Simulation summary

Calculations on ZrTaN3 (P63mc) with r²SCAN yield a volumetric mass density of 8.24 g cm⁻³, a cohesive energy Ec of 6.99 eV/atom and a DOS at the Fermi level of 0.117 per eV per atom.
With r2SCAN+rVV10, we obtain for Pb2ZrTiO6 (I4mm) a volumetric mass density of 8.06 g cm⁻³, an E_compound − E_competing phases of 26 meV/atom and a cohesive energy Ec of 6.09 eV/atom.
As measured, AgF (Fm-3m) has a band gap of 2.8 eV. Calculations on B3 AgF with HSE06 yield a theoretical Eg of 1.89 eV.
Calculations on triclinic Zn3Cs2N2S (P-1) with r²SCAN yield a V/N of 25.4 Å³/atom.
Calculations on cubic perovskite MgRbF3 (Pm-3m) with PET-MAD corrected by r2SCAN yield a gravimetric heat of fusion Lf of 466 kJ/kg and a magnitude of the volume change on melting of 38.9 %.
Calculations on orthorhombic CuLiSbO4 (Imma) with HSE06 yield a theoretical Eg of 3.34 eV.
With GGA-PBE, we obtain for cubic RhTi3 (Fm-3m) a largest atomic magnetic moment of 0.99 μB, a saturation magnetisation μ_0M_s of 0.00 T, an absolute value of the spin polarization at EF of 0.0 % and an energy change from FM to the most stable non-FM ordering of -42 meV per magnetic atom.
With r2SCAN+rVV10, we obtain for CsAu (Pm-3m) an E_f of -0.32 eV/atom.
Calculations on tetragonal LuOCl (P4/nmm) with optB86b-vdW yield a volumetric mass density of 7.86 g cm⁻³ and an E_compound − E_competing phases of 49 meV/atom.
Experiment gives TiO2 (anatase, I41/amd) a smallest direct gap of 3.98 eV (experiment quoted from earlier work). With r²SCAN, we obtain for hollandite TiO2 a theoretical lowest direct bandgap of 3.08 eV.
With r²SCAN, we obtain for tetragonal Pt2IrCo2 (P41212) a magnetic moment per atom of 1.14 μB per atom.
With r²SCAN, we obtain for the (11-20) surface of Ni2ZnAl2 (P-3m1) (no spin) a work function Φ of 4.66 eV.
Calculations on (S2F3)(AsF6) (P21) with r2SCAN+D4 yield a volumetric mass density of 2.80 g cm⁻³ and an E_compound − E_competing phases of 81 meV/atom.
With r²SCAN, we obtain for trigonal Sc4Li2Cs4S9 (P3m1) a theoretical Eg of 0.76 eV.
With r²SCAN, we obtain for GdTa4Os5 (P2/m) a magnetic moment per atom of 0.72 μB per atom.
With r²SCAN, we obtain for rhombohedral CoNiO3 (R-3m) a V/N of 9.5 Å³/atom.
With r2SCAN+rVV10, we obtain for orthorhombic (NH4)2B4O7·H2O (Fdd2) an E_f of -1.50 eV/atom.
Calculations on MgHg (Pm-3m) with r²SCAN yield a modulus of rigidity (G) of 12.7 GPa and an E of 35 GPa.
With r2SCAN+U, we obtain for cubic CrSr2SbO6 an E_f of -2.61 eV/atom.
Calculations on AgCrF5 (Pmmm) with r2SCAN+U yield a largest atomic magnetic moment of 2.37 μB, a saturation magnetisation μ_0M_s of 0.00 T, an absolute value of the spin polarization at EF of 0.0 % and an energy change from FM to the most stable non-FM ordering of -46.4 meV per magnetic atom.
With r2SCAN+U, we obtain for LiMnCrO3 (C2) an E_f of -2.23 eV/atom.
Calculations on cubic LaAgRb2Br6 (Fm-3m) with HSE06 yield a magnetic moment per atom of 0.00 μB per atom.
Calculations on hexagonal InCa3N3 (P63/m) with r²SCAN yield a magnetic moment per atom of 0.00 μB per atom.
Calculations on tetragonal ZrNa2SiO5 (P4/nmm) with r²SCAN yield a magnetic moment per atom of 0.00 μB per atom.
With r²SCAN, we obtain for cubic Fe4TiZr (F-43m) an E_f of -0.21 eV/atom.
Calculations on hexagonal K3As (P63/mmc) with r2SCAN+rVV10 yield a magnetic moment per atom of 0.00 μB per atom.
Calculations on beta-FeSe (P4/nmm) with r2SCAN+rVV10 yield a largest atomic magnetic moment of 3.05 μB, a saturation magnetisation μ_0M_s of 0.00 T and an energy change from FM to the most stable non-FM ordering of -354.3 meV per magnetic atom.
Calculations on rhombohedral TiFe11Ni12O32 (R-3m) with r2SCAN+U (remark: the magnetic order is undecided) yield a magnetic moment per atom of 0.07 μB per atom.
Calculations on orthorhombic OsNaRb2O6 (Imm2) with r²SCAN yield a magnetic moment per atom of 0.00 μB per atom.
With HSE06, we obtain for monoclinic CuNa2N (C2/c) a V/N of 15.2 Å³/atom.
Experimentally, BiBO3 (P21/c) has a volume of 13.07 Å³/atom (diffraction). With HSE06+D3, we obtain for rhombohedral BiBO3 (R3m) a V/N of 12.0 Å³/atom.
Calculations on rhombohedral AuCsCl6 (R-3m) with DD-r2SCANH with spin-orbit coupling yield a theoretical Eg of 2.45 eV.